First-principles data

Cu2IrAg (Pmmm), on the lattice of Ru2IrAg; rSCAN; calculated band gap: 0.00 eV
Mo2AuC (P6_3/mmc), on the lattice of Nb2AuC; r²SCAN+SOC; calculated band gap: 0.00 eV
As3PSe6 (Pm), on the lattice of As3PTe6; LDA (remark: doubtful: the gap is so narrow that the bands may be crossed or inverted); calculated band gap: 0.12 eV
TiSiO4 (F-43m); r²SCANh; calculated band gap: 5.62 eV
TaW4Mo (Pm); LDA; calculated band gap: 0.00 eV
kesterite Cu2ZnGeS4; rev-vdW-DF2; calculated band gap: 0.29 eV [observed: band gap = 2.07 eV (300 K, optical transmission)]
Ag5Si (Amm2); r²SCAN; calculated band gap: 0.00 eV
ScCo2BSi (Fmm2); HSE06; calculated band gap: 0.00 eV
Cu2In2STe2Se (P1); HSE06; calculated band gap: 0.94 eV
W2CoIrNi2Si6 (Fmm2); HISS; calculated band gap: 0.00 eV
In2GaN3 (P-3m1), at 15 GPa; HSE06; calculated band gap: 2.07 eV
YSc2 (R-3m); HISS+SOC; calculated band gap: 0.00 eV
Hf2ZrRh6Ga3 (Immm); r²SCAN; calculated band gap: 0.00 eV
Hg2CdSeTe2 (Imm2), at 3 GPa; PBEsol; calculated band gap: 0.00 eV
Ag3AsO4 (P-43n), +1% biaxial strain in the (001) plane; HSE06; calculated band gap: 1.25 eV [observed: unstrained Ag3AsO4 (P-43n): band gap = 1.6 eV (powder)]
ScClI2 (Cm); DD-r²SCANH; calculated band gap: 4.75 eV